Computed values

Formula; Symmetry; Functional; Average volume per atom [Å³ per atom]; observed
CeFeF6; Fm-3m; r2SCAN+U; 19; -
V7O13; P1; r2SCAN+U; 10; V7O13 (P-1): volume = 9.93 Å³/atom (diffraction)
Hf3Zr3GaBi2; P-62m; r2SCAN; 22; -
La2RhPdAs2O2; P-4m2; r2SCAN; 19; -